Ca2GaRuO6 (space group P21/c) by r2SCAN meta-GGA → shear modulus 88.5 GPa, modulus of elasticity in tension 229 GPa, Poisson's coefficient ν 0.29, ρ_calc 5.18 g/cm^3, hydrostatic bulk modulus 183 GPa, universal elastic anisotropy index 0.08
AgIn3P2Se2 (space group P-4m2) by HSE06 hybrid DFT → theoretical direct band gap 0.94 eV, theoretical band-gap energy (incl. SOC) 0.91 eV
Y2CoPtO6 (space group P21/c) by r2SCAN+U → energy above the ground-state hull 28 meV atom⁻¹, ρ_calc 7.58 g/cm^3, formation energy with SOC -2.514 eV/atom
Nb2P (space group Pnma) by r2SCAN meta-GGA → atomic volume 15.8 Å³/atom; vs measured: Nb2P (Pmma): volume = 15.89 Å³/atom (diffraction)